Computed values

formula	space group	experiment	functional	remark	mean atomic volume [A^3/atom]
Sb4As2Se3	C2/m	-	SevenNet-l3i5 (machine-learned potential)	doubtful: it relaxed to a cell whose proportions differ from the given one's by over 8%	30.4
LiBaBi	P63/mmc, no. 194	-	PBEsol	-	32.2
Pt4CuAgGa2	Cmmm, no. 65	-	r2SCAN	-	14.7
Sb2Te3	P-3m1, no. 164	Sb2Te3 (R-3m): volume 31.97 Å³/atom (302 K, diffraction)	r2SCAN+D3(BJ)	-	33.3
MgPb7Se7S	Cm, no. 8	-	r2SCAN	-	28.1
Ta4Mo	I4/mmm, no. 139	-	PBEsol	-	17.1
KAgF3	I4/mcm, no. 140	KAgF3 (Cmmm): volume 16.10 Å³/atom (diffraction)	LDA	-	15.3
UPt3	P63/mmc, no. 194	volume 17.62 Å³/atom (diffraction)	PBEsol	-	17.3
Ti4Ru5Al	P4/mmm, no. 123	-	r2SCAN	-	14.2
CaNiIn4	Cmcm, no. 63	volume 22.13 Å³/atom (diffraction)	PBEsol	-	21.8
Sr2RhAgN	P4/mmm	-	r2SCAN+SOC	-	22.2
Y2Ni4GaGe3	P-4m2, no. 115	-	PBEsol	-	15.5
LaUAs2	P4/mmm	-	PBEsol	-	25.6
ordered TaPtSi0.75Ge0.25	Pm, no. 6	-	r2SCAN	-	15.3
ordered Ni2AlSi2.5Ge0.5	P1, no. 1	-	HSE06	-	13.1
TiNb4	C2/m, no. 12	-	PBEsol	-	17.3
RbSnCl3	P21/m, no. 11	-	PBEsol	-	32.2
wurtzite CdSe	-	volume 28.05 Å³/atom (diffraction)	LAK	-	30.4
Rb2InGaAs2O	Cm	-	optB88-vdW	-	26.7
Pb4CdSe3Te2	C2/m, no. 12	-	r2SCAN	-	30.1
HfWSi2C4	Cm, no. 8	-	PBEsol	-	12.2
LaPdAg2In4	R-3m, no. 166	-	r2SCAN	-	22.5
Zr2Ti2CuAg	Pm, no. 6	-	PBEsol	-	17.7
Pb3SSeTe	P21/m, no. 11	-	r2SCAN	-	34.7